First-principles data

Calculations on Nb₃TiB₄ in Cm, #8 with HISS yield a calculated band gap of 0.00 eV. Calculations on YZrN2 in P4/mmm with DFT (LDA) yield a calculated band gap of 0.00 eV. With TASK, we obtain for ordered Sc₀.₅Ga₀.₅N in P2/m, #10 (+2.4% biaxial strain in the (100) plane, other dimensions held) a calculated band gap of 2.10 eV. Calculations on MgCu₂SiO₄ in C2/m, #12 with DFT-PBEsol yield a calculated band gap of 1.42 eV. With AM05, we obtain for Al₈YLa₃ in P3m1, #156 a calculated band gap of 0.00 eV. With B1WC, we obtain for ordered Hg₀.₅Mg₀.₅Se₀.₇₅Te₀.₂₅ in P4̄m2, #115 a calculated band gap of 1.03 eV. Calculations on ordered CuAl₀.₅In₀.₅W₂O₈ in C2, #5 with DFT-HSE06 yield a calculated band gap of 2.34 eV. Calculations on Al₅B₂P₂As₅ in R3m, #160 with DFT-HSE06 yield a calculated band gap of 1.03 eV. Calculations on Ga₂NbTiAs₂ in P4mm, #99 (on the lattice of TiNbSi2As2) with BEEF-vdW yield a calculated band gap of 0.00 eV. Calculations on IrCoTi₂Zr₂Si₄ in C222, #21 with DFT (LDA) yield a calculated band gap of 0.00 eV. Calculations on lead monoxide (PbO) in P6₃mc, #186 with vdW-DF2 yield a calculated band gap of 1.74 eV. As measured, PbO (phase not stated) has a band gap of 1.9 eV (298 K). With rVV10, we obtain for tin monotelluride (SnTe) in R3̄m, #166 (+1.5% biaxial strain in the (0001) plane) a calculated band gap of 0.00 eV. In the lab, unstrained SnTe (NaCl type, Fm-3m) shows a band gap of 0.18 eV (at L). With DFT-HSE06, we obtain for C49 hafnium digermanide (+2% uniaxial strain along [001]) a calculated band gap of 0.00 eV. As measured, unstrained HfGe2 (Cmcm) has a band gap of 0 eV (a metal, no gap). Calculations on Y2ZnTiO6 in R-3 with r2SCAN+D3(BJ)-ATM yield a calculated band gap of 3.52 eV. With PBEsol+SOC, we obtain for CoFe₂ in I4/mmm, #139 (at 4 GPa) a calculated band gap of 0.00 eV. With DFT-HSE06, we obtain for ScLaSb in P4/nmm, #129 a calculated band gap of 0.00 eV. With DFT-PBEsol, we obtain for PbIn₂CaBr₆ in R3, #146 (+3% uniaxial strain along [0001]) a calculated band gap of 2.73 eV. Calculations on RuO2 in P42/mnm (+2.25% shear strain between [100] and [001]) with DFT (LDA) yield a calculated band gap of 0.00 eV. Experimentally, unstrained RuO2 (rutile, P42/mnm) has a band gap of 0 eV (metallic, no gap). With DFT-HSE06, we obtain for ScGd₅TeO₁₂ in P1, #1 a calculated band gap of 4.66 eV. Calculations on scheelite lanthanum niobate (-3% uniaxial strain along [001]) with DFT-r2SCAN yield a calculated band gap of 4.58 eV. In experiments on unstrained LaNbO4 (monoclinic fergusonite, C2/c), the band gap is 4.35 eV (powder, UV-vis diffuse reflectance). Calculations on GaPdBa₂ in R3m, #160 with DFT-HSE06 yield a calculated band gap of 0.00 eV. With DFT-HSE06, we obtain for AgBa₂RbBr₆ in R3, #146 a calculated band gap of 4.52 eV. With HSE06+D3(BJ), we obtain for niobium dioxide (NbO₂) in P6₃/mmc, #194 a calculated band gap of 0.00 eV. Experimentally, NbO2 (I41/a) has a band gap of 0.88 eV. With DFT-r2SCAN, we obtain for Pb₆S₂TeSe₃ in Amm2, #38 a calculated band gap of 0.63 eV. Calculations on Ru4NiPdAl4 in Amm2 with DFT (LDA) yield a calculated band gap of 0.00 eV. With AM05, we obtain for ordered In₀.₄Ga₀.₄Al₀.₂P in R3m, #160 a calculated band gap of 0.90 eV. With r2SCANh, we obtain for Hg₆STe₅ in C222, #21 (on the lattice of Cd6STe5) (remark: doubtful: the k-points may have missed a band edge, or a crossing of bands) a calculated band gap of 0.17 eV. Calculations on otavite (CdCO3) in R-3c (at 4.5 GPa) with DFT-r2SCAN yield a calculated band gap of 3.64 eV. Calculations on Ba₃SSe₂ in P3̄m1, #164 (on the lattice of Pb3SSe2) with GW (G0W0@HSE06) yield a calculated band gap of 3.01 eV. With DFT-PBEsol, we obtain for Sr3CaBr8 in I4/mmm a calculated band gap of 4.01 eV. Calculations on InRu₂Ta in Fm3̄m, #225 with revTPSS yield a calculated band gap of 0.00 eV. Calculations on CdI2-type hafnium diselenide with HSE06+D3(BJ) yield a calculated band gap of 1.16 eV. Experimentally, it has a band gap of 1.13 eV (n-type).